Calculated properties

crystal & symmetry & case & functional & remark & result & observed \\
\hline
CaSrRu2O6 & Amm2 & - & MACE-MPA-0 (machine-learned potential) & - & shear modulus (Hill average) 67.12 GPa; Young's modulus (Hill average) 175.3 GPa; Poisson's ratio (Hill average) 0.306; longitudinal speed of sound in a polycrystal 6.399 km/s; transverse speed of sound in a polycrystal 3.382 km/s; elastic Debye temperature 490.9 K & - \\
tetragonal O₂SnZn & P4mm & - & MACE-MPA-0+D3(BJ) (machine-learned potential) & doubtful: the cell is unstable against strain in DFT & elastic constant C11 101.2 GPa; elastic constant C12 63.92 GPa; elastic constant C13 6.48 GPa; elastic constant C33 17.61 GPa; elastic constant C44 -1.99 GPa & - \\
tetragonal ordered Sc₀.₂₅Ga₀.₂₅Al₀.₅N & P4/mmm & - & r²SCAN & - & calculated band gap 1.23 eV & - \\
orthorhombic CdO₃Se & Pnma & under +2.25% shear between [010] and [100] & HSE06@PBE & - & calculated smallest direct gap 4.732 eV & - \\
hexagonal B₂Co₃Zr & P6/mmm & -1% [112̄0] uniaxial strain & GGA-PBEsol & - & volume 10.0 Å³ per atom & unstrained B2Co3Zr (P6/mmm): volume 10.39 Å³/atom (diffraction) \\
monoclinic ordered Hf₀.₇₅Ti₀.₂₅S₂ & P2/m & (001) plane strained biaxially by +1.5%, remaining dimensions unchanged & PBE+D3(BJ) & - & hole mass (harmonic mean over directions) 0.634 m_e; energy relative to the unstrained cell 4.634 meV/atom; mean in-plane stress, positive in tension 2.481 GPa & - \\
monoclinic AgCuO₈Sr₄ & C2/m & -1.5% (001) biaxial strain & GGA-PBE & - & volume 14.0 Å³ per atom & - \\
hexagonal CGe₅ & P6̄2m & - & GGA-PBE & - & volume 19.3 Å³ per atom & - \\
tetragonal ordered Sr₀.₅Ca₀.₅PbO₃ & P4/mmm & - & GGA-PBEsol & - & formation energy -1.61 eV per atom & - \\
InGaAl2P4 & Pm & - & DFT-LDA & doubtful: it includes the strain energy of another functional's geometry & formation energy -0.43 eV per atom & - \\
NiPd & R-3m & - & GGA-PBEsol & - & density 10.79 g/cm³; mean distance to the nearest neighbour 2.588 Å; lattice constant a 2.651 Å; lattice constant c 12.52 Å; mean distance from the Pd site to its 12 nearest neighbours 2.620 Å & - \\
HfZrTi2O8 & Pm & - & HSE & - & calculated band gap 4.54 eV & - \\
monoclinic CdMgO₃Zn & Cm & +1.5% (001) biaxial strain & GGA-PBE & - & volume 13.9 Å³ per atom & - \\
Bi₃S₆Sb & - & nanosheet & PBEsol+D3(BJ) & doubtful & ionization energy 6.02 eV & - \\
MnP-type GePd & - & [001] axis strained by -2.25%, remaining dimensions unchanged & GGA-PBE & - & mean distance to the nearest neighbour 2.514 Å; shortest distance from Ge to its first shell of neighbours 2.514 Å; longest distance from Ge to its first shell of neighbours 2.973 Å & - \\
TiMoN2 & P-6m2 & -0.8% biaxial strain in the (0001) plane & GGA-PBE & - & strain normal to the (0001) plane 0.289 % & - \\